Computed values

α-cristobalite GeO2, In-for-Ge substitution (In_Ge), 1 in 8 by Hartree-Fock => cell spin magnetic moment 1 μB, highest spin magnetic moment among all atomic sites 0.560 μB
SnGeTe2, S substituting for Te (5-fold site) in a sheet, 1 in 18 by PBEsol => energy of substitution -0.54 eV
TiIn2F6 (#12), Cl-for-F substitution (Cl_F) (site 1 of 2), 1 in 18 by HSE06 (remark: doubtful: it includes the strain energy of another functional's geometry) => energy of substitution 2.39 eV
C54-TiSi2, Pt-for-Ti substitution (Pt_Ti), 1 in 12 by GAM => density of states within about 0.4 eV of the Fermi energy 0.340 states/eV per atom
ordered PbSe0.5Te0.5 (#31) by r2SCAN => calculated min. direct gap 0.872 eV [experiment: PbSe0.5Te0.5 (alloy, Fm-3m): band gap 0.3 eV (300 K, optical gap)]
TaHfSSe3 (#6) by r²SCAN+D3(BJ) => E_form -1.29 eV atom⁻¹
CoRuTaMg (#216), Ir-for-Co substitution (Ir_Co), 1 in 8 by r2SCAN => density of states within about 0.4 eV of the Fermi energy 0.228 states/eV per atom
CrB-type ScSi, Ir-for-Si substitution (Ir_Si), 1 in 14 by r2SCAN => energy of substitution 0.05 eV